MS-PBEl predicts that tetragonal nickel cobalt silicide (Ni6CoSi7) in P4/mmm, #123 (remark: doubtful: it includes the strain energy of another functional's geometry) has a ΔH_f of -0.29 eV atom⁻¹.
DFT-PBEsol gives rhombohedral yttrium aluminum oxide (YAl3O6) in R-3, #148 an elastic Debye temperature θ_D of 753.1 K.
PBEsol+DMFT predicts that Gd2CuO4 in I4/mmm (at 4 GPa) has a largest long-lived d-shell local moment in the paramagnetic state of 0.203 μB, a largest unscreened (instantaneous) d-shell local moment of 0.785 μB and a m*/m_band of 1.885.
DFT-PBEsol gives tetragonal Hf-Fe-Pd compound HfFePd6 in P4/mmm, #123 ((001) biaxial strain, ε = -2.4%) a strain perpendicular to the (001) plane of 2.800 %.
DFT-PBEsol gives Rb3Cl2Br in P-3m1 a minimum optical phonon frequency ω_min at the Γ point (imaginary modes negative) of 50.31 1/cm, a mean high-frequency relative permittivity of 2.465, a polarization-averaged long-wavelength refractive index of 1.570 and an extraordinary minus ordinary refractive index of -0.001.
PET-OMat-S+D3(BJ) (machine-learned potential) predicts that rhombohedral titanium platinum nickel silicide (Ti2PtNiSi2) in R3m, #160 has a bulk modulus K of 171 GPa.
DFT-r2SCAN predicts that tetragonal Mg-Pt-Cu compound Mg4PtCu3 in P4/mmm, #123 has a bulk modulus K of 89 GPa.
r2SCAN-L gives tetragonal ytterbium scandium rhodium telluride (YbScRh2Te2) in P-4m2, #115 ((001) biaxial strain, ε = -1%) a N(E) within ~0.2 eV of E_F of 0.559 states/eV per atom, an energy difference ΔE with respect to the unstrained lattice of 2.518 meV/atom and an average of the two in-plane principal stresses (tension taken as positive) of -1.713 GPa.
DFT-PBEsol gives trigonal barium titanium ruthenium oxide (BaTiRuO6) in P-31m, #162 (at 3 gigapascals) a N(E) within ~0.4 eV of E_F of 0.725 states/eV per atom.
OFR2 gives HgSbP in R3m (on the lattice of HgAsP) a N(E) within ~0.2 eV of E_F of 0.073 states/eV per atom.
PBEsol+DMFT gives hexagonal Fe-Ir compound Fe3Ir in P6_3/mmc, #194 ((0001) biaxial strain, ε = +3%) a largest long-lived d-shell local moment in the paramagnetic state of 0.551 μB, a largest unscreened (instantaneous) d-shell local moment of 1.959 μB and a m*/m_band of 1.676.
SCAN gives Li3AgLu4S8 in P-3m1 (remark: doubtful: it includes the strain energy of another functional's geometry) a ΔH_f of -1.92 eV atom⁻¹.
DFT-r2SCAN gives tetragonal iridium aluminum oxide (IrAlO4) in I4_1md, #109 ([110] axis strained uniaxially by -1%) a N(E) within ~0.4 eV of E_F of 0.302 states/eV per atom, an energy difference ΔE with respect to the unstrained lattice of 0.554 meV/atom and a uniaxial stress σ (positive in tension) of -1.678 GPa.
PBEsol+DMFT gives trigonal vanadium tin selenide (VSn3Se8) in P-3m1, #164 ((0001) biaxial strain, ε = -1.5%) a calculated band gap of 0.00 eV.
BLYP gives tetragonal Pt6SbSi in P4/mmm, #123 a cell volume per atom of 17.2 Å³ per atom.
DFT-r2SCAN gives Mg2Pt9Ni in P4/mmm a C33 of 307.7 GPa, a C44 of 109.5 GPa, a Poisson's ratio from the Hill-averaged bulk and shear moduli of 0.327, a polycrystalline longitudinal sound velocity of 4.418 km s⁻¹, a transverse elastic wave velocity in the polycrystal of 2.239 km s⁻¹ and an elastic Debye temperature θ_D of 304.2 K.
HLE17 predicts that monoclinic potassium sulfide (K2S5) in C2/m, #12 has a calculated band gap of 1.80 eV.
PBE0-1/3 gives tetragonal Ge2Se8SiSn in P-4, #81 a calculated band gap of 3.54 eV.
DFT-PBEsol predicts that LuOH in R-3m has a bulk modulus K of 126 GPa.
optB88-vdW predicts that trigonal titanium zirconium indium carbide (Ti3ZrIn2C2) in P-3m1, #164 has a N(E) within ~0.4 eV of E_F of 0.395 states/eV per atom.
DFT-HSE06 gives orthorhombic yttrium nickel palladium arsenide (Y2NiPdAs2) in Pmc2_1, #26 ([010] axis strained uniaxially by -0.8%) a N(E) within ~0.4 eV of E_F of 0.251 states/eV per atom.
DFT-r2SCAN gives orthorhombic Nb-Ru compound Nb11Ru in Immm, #71 ([010] axis strained uniaxially by -3%) a N(E) within ~0.4 eV of E_F of 1.062 states/eV per atom, an energy difference ΔE with respect to the unstrained lattice of 10.13 meV/atom and a uniaxial stress σ (positive in tension) of -5.594 GPa.
DFT-PBEsol gives Fe2AsI in R3m a Fermi velocity averaged over the Fermi surface of 2.100 10⁵ m/s, a spin polarization near the Fermi level of 9.78 % and a largest on-site spin moment of 2.208 μB.
DFT-HSE06 gives rhombohedral Cd3Pb4S3Se4 in R3m, #160 (using the Mg3Pb4S3Se4 cell parameters) a calculated band gap of 0.86 eV.
DFT-HSE06 predicts that Ga4TaNb3O16 in C2 (-2.4% uniaxial strain along [001]) has a cell parameter a of 9.133 Å, a lattice parameter b of 11.21 Å, a cell parameter along the c axis of 6.565 Å, a mass density of 6.586 g/cm3, a mean nearest-neighbor separation of 1.907 Å and a shortest Nb–X distance (X in the first shell) of 1.879 Å.
DFT-r2SCAN predicts that MnP-type IrSi in Pnma, #62 ((001) in-plane biaxial strain of +1.5%, no out-of-plane cell relaxation) has a calculated band gap of 0.00 eV.
PET-MAD-S 1.6 (machine-learned potential) gives cubic cadmium oxide (CdO) in Fm-3m, #225 ((110) biaxial strain, ε = -1%) a cell volume per atom of 12.9 Å³ per atom. Measurements on unstrained CdO (Fm-3m) find a volume of 12.94 Å³/atom (diffraction).
DFT-PBEsol predicts that hexagonal cesium cobalt chloride (CsCoCl3) in P6_3/mmc, #194 has a cell volume per atom of 25.4 Å³ per atom. In the lab, it shows a volume of 27.09 Å³/atom (diffraction).
DFT-PBEsol gives cubic Rh-Fe compound RhFe7 in Fm-3m, #225 (remark: doubtful: the run may have ended in a false, metastable or unconverged electronic or spin state) a cell volume per atom of 10.6 Å³ per atom.
DFT-PBEsol gives rhombohedral AlAs2B4Sb3 in R3m, #160 ([11-20] axis strained uniaxially by +1.5%) (remark: doubtful: the cells may differ in a second way, such as a distortion that only some of them made, so their differences needn't come from the stated change) a strain averaged over the two transverse directions of -0.307 %.
rev-vdW-DF2 predicts that hexagonal Y-Ru-Li compound YRu2Li3 in P6/mmm, #191 (remark: doubtful: it includes the strain energy of another functional's geometry) has a ΔH_f of 0.12 eV atom⁻¹.
DFT-PBEsol predicts that tetragonal Ta-Fe-Cd compound TaFe6Cd in P4/mmm, #123 has a net magnetization of 1.55 μB/atom.